Computed values

Compound, Space group, System, Theory, Remark, Result, lab value
Pb2Sb2O4BrCl, "Amm2, #38", uniaxial strain ∥ [001]: -1.6%, r2SCAN meta-GGA, -, theoretical minimum direct band gap 2.300 eV, -
ordered In0.4Al0.6N, "R-3m, #166", -, DFT (PBEsol), -, cell volume per atom 10.0 A^3/atom, -
La4Ga2Sn3Ge3, C2, -, WC, -, density of states within about 0.4 eV of the Fermi energy 0.478 states/eV per atom, -
tetragonal VLaO4, "I41/amd, #141", -, rSCAN, -, theoretical band gap 3.39 eV, "VLaO4 (monoclinic monazite, P21/c): band gap 3.5 eV (powder)"
AlMoMnW, "F-43m, #216", -, PBEsol+DMFT, -, largest local d moment surviving at long times in the paramagnet 1.952 μ_B; instantaneous d-shell moment (maximum over sites) 2.677 μ_B; quasiparticle mass renormalization 2.958, -
AlIn5P6, "P-4m2, #115", -, revTPSS, -, harmonic average of the effective mass of holes over crystal directions 0.184 m₀, -
CsTlSnF6, P312, -, HSE06 hybrid DFT, -, theoretical band gap 6.05 eV, -
Ga2SeTe2, "R-3m, #166", -, rVV10, -, crystal density 5.965 g/cm^3; mean nearest-neighbour (NN) spacing 2.796 angstrom; cell length a 4.077 angstrom; lattice parameter c 27.48 angstrom; mean bond length between the Ga site and its 6 nearest neighbours 2.840 angstrom, -
Tl2RbGd3S6, "C2/m, #12", -, HSE06 hybrid DFT, -, Poisson's ratio (Voigt–Reuss–Hill average) 0.253; longitudinal wave velocity of the polycrystalline aggregate 3.713 km/s; transverse elastic wave velocity in the polycrystal 2.137 km/s; elastic Debye temperature θD 234.5 K, -
SrCsAs, "P4/nmm, #129", -, DFT (PBEsol), -, elastic Debye temperature θD 139.2 K, -
VPt3, Pm-3m, +2% uniaxial strain along [111], PET-OMat-S (machine-learned potential), without LO-TO splitting, highest phonon wavenumber at q = 0 (without LO–TO splitting) 177 1/cm, -
LiSb3O4F2, "Amm2, #38", -, PBEsol+D3, -, heat of formation -1.68 eV per atom, -
Cu2Mg2Ba3P4, "P-3m1, #164", constrained to the Ba3Mg2Cu2As4 lattice, DFT (PBEsol), without LO-TO splitting, highest phonon wavenumber at q = 0 (without LO–TO splitting) 318 1/cm, -
Li2Be2PBi, "P4mm, #99", -, HSEsol, -, theoretical band gap 0.85 eV, -
TiZr2Te6, "P-3m1, #164", -, rVV10, -, density of states within about 0.2 eV of the Fermi energy 0.430 states/eV per atom; shear modulus (VRH average) 19.41 GPa; Hill-averaged Young's modulus 48.30 GPa; stiffness matrix element C11 70.74 GPa; stiffness matrix element C12 17.02 GPa; stiffness matrix element C13 16.99 GPa, -
ordered Ti1.5Zr1.5Au, "R32, #155", -, PBEsol+DMFT, -, largest local d moment surviving at long times in the paramagnet 0.203 μ_B; instantaneous d-shell moment (maximum over sites) 1.657 μ_B, -
AcSBr, P4/nmm, -1.2% uniaxial strain along [001], r2SCAN+SOC, -, total energy per atom referenced to zero strain 1.133 meV per atom; uniaxial stress (tension positive) -0.946 GPa, -
ilmenite-type LiNbO3, R-3, -, M11-L, -, theoretical band gap 4.38 eV, LiNbO3 (R3c): band gap 4.0 eV (approximate)
Ta2CSi, "Pmn21, #31", -, MACE-MPA-0 (machine-learned potential), -, frequency of the lowest Γ-point optical mode (negative values denote imaginary frequencies) 83.61 1/cm, -
TiPtCu, P4/nmm, -, r2SCAN+SOC, -, density of states within about 0.2 eV of the Fermi energy 0.381 states/eV per atom, -
PdSi2, "Fm-3m, #225", -, GAM, -, heat of formation -0.13 eV per atom, -
AlB4N5, I-4m2, "+2% uniaxial strain along [110], other dimensions held", G0W0+BSE, -, EB of the lowest-lying direct exciton 0.370 eV; RI at 589 nm (incl. excitons) 2.145, -
NbWTa, "Amm2, #38", -, DFT (PBEsol), -, longitudinal wave velocity of the polycrystalline aggregate 4.537 km/s; transverse elastic wave velocity in the polycrystal 1.972 km/s; elastic Debye temperature θD 258.9 K, -
GaZrHf, "P63/mmc, #194", -, r2SCAN meta-GGA, -, room-temperature resistivity 49.6 micro-ohm cm, -
In8P7As, F-43m, -, HISS, -, theoretical band gap 1.58 eV, -
KLu2NbO6, R3, -, r2SCAN meta-GGA, -, heat of formation -3.24 eV per atom, -
GaIn3Sc3N7, "R3m, #160", +0.5% biaxial strain parallel to (0001), r2SCAN meta-GGA, -, "frequency of the lowest Γ-point optical mode (negative values denote imaginary frequencies) 65.74 1/cm; mean electronic dielectric constant ε∞ 8.809; n_avg (long-wavelength limit, mean over directions) 2.968", -
HgSbP, "Cm, #8", uniaxial strain ∥ [010]: +1.6%, HSE06+D3(BJ), -, theoretical band gap 0.00 eV, -
Ca2CdSbBi, Cmc21, -, WC, -, heat of formation -0.79 eV per atom, -
In5GaAlAsSb6, Cm, -, PET-MAD-S 1.6 (machine-learned potential), -, shear modulus (VRH average) 23.20 GPa; Hill-averaged Young's modulus 59.58 GPa; maximum zone-centre vibrational frequency of the computational cell 310.3 1/cm; ΔE_mix vs. Imm2 Ga6AlAsSb6 and Imm2 In6AlAsSb6 3.884 meV per atom; Poisson's ratio (Voigt–Reuss–Hill average) 0.284; Vickers hardness (empirical model) 3.503 GPa, -
SrIrFeB2, I-4m2, -, DFT-LDA, -, magnetic moment per atom 0.07 μB per atom, -
AlCrCl6, "R-3, #148", -, r2SCAN meta-GGA, -, cell volume per atom 20.5 A^3/atom, -